Formula  Space group  Case  Theory  Result  measured
scandium aluminate perovskite  Pnma  -  revTPSS  bulk modulus 218 GPa  bulk modulus = 218 GPa (GdFeO3-type perovskite, isothermal, from high-pressure compression)
Sn2RbBr5  I4/mcm  r2SCAN+rVV10 optimized structure  an optimally tuned hybrid with spin-orbit coupling  calculated band gap 3.77 eV  optical gap = 3.2 eV (powder, optical spectroscopy)
Os2KO6  Fd-3m  -  DFT-LDA  total magnetic moment per atom 0.00 μB per atom  -
B2 IrZr  -  -  r2SCAN meta-GGA  total magnetic moment per atom 0.00 μB per atom  -
NiLu  Pnma  -  r2SCAN+rVV10  cell parameter a 6.871 angstrom; lattice constant b 4.001 angstrom; c 5.282 angstrom  -
Hg3AsS4Br  P6_3mc  -  HSE06 hybrid DFT  calculated direct gap Eg^dir 2.69 eV  -
silver indium telluride  I-42d  -  optB86b-vdW  atomic volume 34.0 Å³ per atom  volume = 33.02 Å³/atom (diffraction)
Pb  Fm-3m  -  rVV10  C33 48.9 GPa; C44 17.4 GPa; C66 17.4 GPa  C44 = 14 GPa (single crystal, 298 K)